{"compound": "SbSiTe3", "space_group": "R-3", "system": "(10-14) surface, ending in Te over Te, Sb and Si, from the bulk band edges", "method": "HSE06", "ionization potential [eV]": 5.0}
{"compound": "cadmium tin arsenide Cd2SnAs4", "space_group": "Pnma", "system": "(1 0 0) face, As-terminated, with Cd2SnAs beneath, from the bulk band edges", "method": "HSE06", "ionization potential [eV]": 5.0}
{"compound": "AgAlSeS(1 1 -1) surface", "space_group": "Cc", "system": "Se-terminated, with Al beneath, from the bulk band edges", "method": "r²SCAN", "ionization potential [eV]": 6.2}
{"compound": "Ba2SnS3F2(1 1 1) surface", "space_group": "Pnma", "system": "terminated by a half-occupied layer of S, with a half-occupied layer of S, a half-occupied layer of Sn, a half-occupied layer of S and Sn beneath, from the bulk band edges", "method": "r²SCAN", "ionization potential [eV]": 6.2}
{"compound": "magnesium gold fluoride MgAu2F8", "space_group": "P2_1/c", "system": "(0 1 0) face, F-terminated, with AuF2 (out of AuF3), F (out of AuF3) and Mg beneath, from the bulk band edges", "method": "r²SCAN", "ionization potential [eV]": 8.9}
{"compound": "AgSbSe2F6", "space_group": "C2/c", "system": "(100) surface, ending in AgF2 over F, from the bulk band edges", "method": "r²SCAN", "ionization potential [eV]": 7.9}
{"compound": "CsCl-type caesium iodide(1 0 0) surface", "space_group": "Pm-3m", "system": "terminated by a half-occupied layer of I, with Cs beneath, from the bulk band edges", "method": "r2SCAN+rVV10", "ionization potential [eV]": 7.1, "lab value": "CsI (Pm-3m): ionisation energy = 6.4 eV (photoemission threshold)"}
{"compound": "SrZnF4", "space_group": "I41/a", "system": "(101) surface, ending in SrF over F, from the bulk band edges", "method": "HSE06", "ionization potential [eV]": 8.4}
{"compound": "SrTe3O8(1 0 0) surface", "space_group": "P4_2/m", "system": "terminated by a half-occupied layer of O, with Te beneath, from the bulk band edges", "method": "r²SCAN", "ionization potential [eV]": 6.6}
{"compound": "cadmium beryllium telluride Cd3BeTe4", "space_group": "P-43m", "system": "(2 1 0) face, terminated by Be (out of CdBe), with Te, a half-occupied layer of Cd and Te beneath, from the bulk band edges", "method": "HSE06", "ionization potential [eV]": 5.6}
{"compound": "magnesium zinc selenide MgZn3Se4", "space_group": "I-42m", "system": "(1 1 0) face, MgZnSe2-terminated, with Zn2Se2 beneath, from the bulk band edges", "method": "r²SCAN", "ionization potential [eV]": 6.0}
{"compound": "rubidium iron oxide Rb4Fe2O5", "space_group": "C2/c", "system": "(1 1 -1) face, RbO-terminated, with Rb beneath, from the bulk band edges", "method": "HSE06", "ionization potential [eV]": 3.8}
{"compound": "barium thulium copper oxide Ba2TmCu3O6", "space_group": "P4/mmm", "system": "(1 0 2) face, terminated by O (out of CuO), with Tm beneath, from the bulk band edges", "method": "r²SCAN", "remark": "4f levels left out", "ionization potential [eV]": 4.5}
{"compound": "indium gallium antimonide InGa7Sb8", "space_group": "F-43m", "system": "(1 0 0) face, terminated by a half-occupied layer of Ga, with 4 Sb beneath, from the bulk band edges", "method": "HSE06", "ionization potential [eV]": 4.6}
{"compound": "MgHf2O5", "space_group": "Cmcm", "system": "(001) surface, ending in O over HfO, from the bulk band edges", "method": "HSE06", "ionization potential [eV]": 7.4}
{"compound": "barium indium phosphide BaIn2P2", "space_group": "P6_3/mmc", "system": "(10-10) face, terminated by In (out of InP), with P (out of InP) and Ba beneath, from the bulk band edges", "method": "r2SCAN+rVV10", "ionization potential [eV]": 2.6}
{"compound": "pyroxene NaGe2VO6(1 1 0) surface", "system": "GeO-terminated, with O beneath, from the bulk band edges", "method": "HSE06", "ionization potential [eV]": 6.8}
{"compound": "Sr3Ga3N5", "space_group": "P-1", "system": "(010) surface, ending in N over Sr, from the bulk band edges", "method": "HSE06", "ionization potential [eV]": 3.8}
{"compound": "chalcopyrite zinc tin diphosphide(1 0 1) surface", "space_group": "I-42d", "system": "terminated by a half-occupied layer of P, with Zn beneath, from the bulk band edges", "method": "r²SCAN", "ionization potential [eV]": 5.0, "lab value": "ZnSnP2 (I-42d): ionisation energy = 5.2 eV"}
{"compound": "calcium magnesium telluride Ca3MgTe4", "space_group": "P4/mmm", "system": "(1 1 1) face, CaTe-terminated, with CaTe and MgTe beneath, from the bulk band edges", "method": "r2SCAN+rVV10", "ionization potential [eV]": 4.7}
{"compound": "Al2S3", "space_group": "I41/amd", "system": "(112) surface, ending in half a plane of AlS2 over AlS2 and S, from the bulk band edges", "method": "r²SCAN", "ionization potential [eV]": 6.5}
{"compound": "lanthanum iron aluminum oxide La2FeAlO6", "space_group": "R-3", "system": "(10-14) face, terminated by 2 O, with La2FeAlO2 beneath, from the bulk band edges", "method": "HSE06", "ionization potential [eV]": 7.0}
{"compound": "SbOF3(1 0 0) surface", "space_group": "P-1", "system": "F-terminated, with F and F beneath, from the bulk band edges", "method": "HSE06", "ionization potential [eV]": 11.1}
{"compound": "RbVP2S7(1 0 -1) surface", "space_group": "C2", "system": "P-terminated, with S beneath, from the bulk band edges", "method": "HSE06", "ionization potential [eV]": 6.4}
{"compound": "strontium copper oxide SrCu2O3", "space_group": "Cmmm", "system": "(0 0 1) face, terminated by a half-occupied layer of Sr, with Cu2O3 beneath, from the bulk band edges", "method": "r²SCAN", "ionization potential [eV]": 2.0}
{"compound": "CaFeO2Cl", "space_group": "C2/m", "system": "(001) surface, ending in Cl over Ca, from the bulk band edges", "method": "HSE06", "ionization potential [eV]": 6.9}
{"compound": "Ca2NbMoO6", "space_group": "C2/m", "system": "(11-1) surface, ending in O over NbMoO2, from the bulk band edges", "method": "r2SCAN+U", "ionization potential [eV]": 4.3}
{"compound": "cesium manganese tin telluride Cs2MnSnTe4", "space_group": "Fddd", "system": "(0 1 0) face, terminated by 2 Te, with Cs2MnSn beneath, from the bulk band edges", "method": "r2SCAN+rVV10", "ionization potential [eV]": 5.1}
{"compound": "Cu2HgSiS4(0 1 0) surface", "space_group": "Pmn2_1", "system": "terminated by 2 S, with 2 Cu beneath, from the bulk band edges", "method": "r²SCAN", "ionization potential [eV]": 5.2}
{"compound": "SrCa3Te4", "space_group": "Cmmm", "system": "(201) surface, ending in SrCa3Te4 over SrCa3Te4, from the bulk band edges", "method": "HSE06", "ionization potential [eV]": 4.9}
{"compound": "sodium magnesium nickel hydride Na2Mg2NiH6", "space_group": "Pnma", "system": "(1 0 1) face, Na-terminated, with 2 H (out of NaH2), Na, Na (out of NaH2) and NaH3 beneath, from the bulk band edges", "method": "HSE06", "ionization potential [eV]": 3.1}
{"compound": "barium yttrium iron oxide BaYFe2O5", "space_group": "P4/mmm", "system": "(1 0 3) face, O-terminated, with Fe, O, YO0.5 (out of YO) and O beneath, from the bulk band edges", "method": "r2SCAN+U", "ionization potential [eV]": 4.5}